formula; symmetry; case; functional; remark; result; lab value
Hf2GeSiO8; No. 82; neutral native oxygen interstitial (O(i)), 24-atom cell, chemical potentials of the pure elements; SCAN; doubtful: it includes the strain energy of another functional's geometry; formation energy E_f 2.50 eV; -
SnC; No. 156; nitrogen dopant on a carbon site (NC) (site 1 of 5), N doping level: 20%; PBE+D3; doubtful; "net magnetic moment of the simulation cell (spin only) 0.025 μB; maximum atom-resolved spin moment 0.006 μB"; -
ordered K2Se2.5S0.5; No. 8; -; GGA-PBEsol; -; "average S nearest-neighbor distance 2.270 Å; average Se nearest-neighbor distance 2.352 Å"; -
ordered GaTe0.5Se0.5; No. 160; chlorine dopant on a selenium site (ClSe), biaxially strained by -1.2% in the ordered crystal's own (0001) plane, 1 out of 7; DFT-LDA; -; "calculated max. energy gap near EF 0.377 eV; calculated energy gap between occupied and unoccupied states 0.000 eV"; GaTe0.5Se0.5 (alloy, monoclinic, C2/m): band gap 1.8 eV (nanostructure, photoluminescence)
Mn2PtNi9; P4/mmm; -; GGA-PBEsol; -; "near-Fermi-level density of states (DOS, window half-width ≈ 0.4 eV) 1.244 states/eV per atom; spin polarization around the Fermi energy -26.98 %; maximum atom-resolved spin moment 3.225 μB"; -
L10 AuCu; No. 123; (110) surface, 10.1 Å thin film; GGA-PBE; -; surface energy 1.09 J m-2; -
Hf3GeO8; No. 215; yttrium dopant on a hafnium site (YHf), on 1 of 6 sublattice sites; SevenNet-0 (machine-learned potential); -; energy of substitution 2.18 eV; -
ordered Sb2Se1.5S1.5; -; two-dimensional (2D) nanosheet; GGA-PBE; -; CBM effective mass 0.29 m_e; -
VReSi4; No. 12; (100) surface, 15.4 Å thin film; GGA-PBEsol; doubtful: it includes the strain energy of another functional's geometry; surface energy 2.66 J m-2; -
ordered HgS0.5Te0.5; No. 160; (11-20) surface, 4.3 Å thin film; DFT-LDA; -; surface energy 0.21 J m-2; -
NaCrSe2; No. 166; (11-20) surface, 5.5 Å thin film; MACE-MPA-0 (machine-learned potential); -; surface energy 0.61 J m-2; -
In5GaAl2P8; Fmm2; -; GGA-PBE; -; E_f -0.35 eV per atom; -
NiSi; Pmmn; (001) surface, 4.7 Å film; r2SCAN meta-GGA; doubtful; near-Fermi-level density of states (DOS, window half-width ≈ 0.2 eV) 0.326 states/eV per atom; -
Co2B; No. 140; -; GGA-PBEsol; -; "near-Fermi-level density of states (DOS, window half-width ≈ 0.2 eV) 1.064 states/eV per atom; spin polarization around the Fermi energy -49.62 %; maximum atom-resolved spin moment 0.902 μB"; ordered moment 0.76 μB (tetragonal I4/mcm, for Co, magnetization)
ordered KI0.25Cl0.75; No. 221; neutral potassium vacancy (VK) (next to 6 Cl), simulation box of 32 atoms; r2SCAN meta-GGA; -; "average outward relaxation of the first-neighbor shell around the defect 0.201 Å; largest displacement magnitude among host-lattice atoms 0.201 Å"; -
TiAg3; No. 221; -; DFT-LDA; doubtful: it includes the strain energy of another functional's geometry; E_f 0.22 eV per atom; -
MnFeNi; No. 156; (11-20) surface, 4.9 Å thin film; GGA-PBE; doubtful; near-Fermi-level density of states (DOS, window half-width ≈ 0.2 eV) 1.714 states/eV per atom; -
TaWS4; -; Cl substituting for S (next to 1 Ta and 2 W) in a sheet, 12.5% Cl; GGA-PBE; -; near-Fermi-level density of states (DOS, window half-width ≈ 0.4 eV) 0.266 states/eV per atom; -
TaNbN; No. 156; (11-20) surface, 6.2 Å thin film; MACE-MPA-0 (machine-learned potential); -; surface energy 2.32 J m-2; -
MoTe2; No. 11; -; r²SCAN+D3(BJ); -; near-Fermi-level density of states (DOS, window half-width ≈ 0.4 eV) 0.295 states/eV per atom; -
LaBi2; No. 64; zirconium dopant on a lanthanum site (ZrLa), on 1 of 8 sublattice sites; r2SCAN meta-GGA; -; near-Fermi-level density of states (DOS, window half-width ≈ 0.4 eV) 0.348 states/eV per atom; -
SiO2; Pna21; (010) surface, 7.1 Å film; MACE-MPA-0 (machine-learned potential); -; surface energy 1.89 J m-2; SiO2 (amorphous, fused silica): mean surface energy 0.3 J/m² (approximate, solid-vapour)
CaN2; No. 139; boron dopant on a nitrogen site (BN), on 1 of 16 sublattice sites; PET-OMAD-S (machine-learned potential); -; energy of substitution 0.46 eV; -
ZrSnSe4; No. 10; -; GGA-PBE; -; near-Fermi-level density of states (DOS, window half-width ≈ 0.2 eV) 0.233 states/eV per atom; -
In2AlP3; No. 44; (100) surface, 8.1 Å thin film; PBE+D3(BJ); -; CBM depth below vacuum 3.83 eV; -
In5PAs4; R3m; (11-20) surface, 6.4 Å film; GGA-PBEsol; -; "average nearest-neighbor distance 2.601 Å; slab thickness d between the centres of the outermost atoms 4.836 Å; minimum distance between any two atoms 2.514 Å"; -
Ta2NbAl9; C2/m; (100) surface, 8.5 Å film; WC; -; near-Fermi-level density of states (DOS, window half-width ≈ 0.2 eV) 0.705 states/eV per atom; -
Pb3Sn2S5; C2/m; Sb substituting for S (site 1 of 3), 1 in 15; GGA-PBEsol; doubtful: the k-mesh, or the interpolation on it, may be too coarse; energy of substitution 1.50 eV; -
Sn3SSe5; No. 156; neutral selenium vacancy (VSe) (site 1 of 5), simulation box of 36 atoms; PBEsol+D3(BJ); -; "calculated max. energy gap near EF 0.226 eV; calculated energy gap between occupied and unoccupied states 0.226 eV"; undoped Sn3SSe5 (alloy, P-3m1): optical gap 1.41 eV (300 K, piezoreflectance)
MgCd3Zn2O6; No. 156; -; MACE-MPA-0 (machine-learned potential); doubtful: the cell and its end members may not have kept one structure; mixing enthalpy with respect to P-3m1 Mg2ZnO3 and P-3m1 Cd2ZnO3 16.00 meV atom⁻¹; -
FeB-type TiSi; -; bismuth dopant on a silicon site (BiSi), on 1 of 16 sublattice sites; GGA-PBE; -; energy of substitution 3.28 eV; -
Al2Cu; No. 71; (001) surface, 4.1 Å thin film; PET-MAD-S 1.6 (machine-learned potential); -; surface energy 1.20 J m-2; -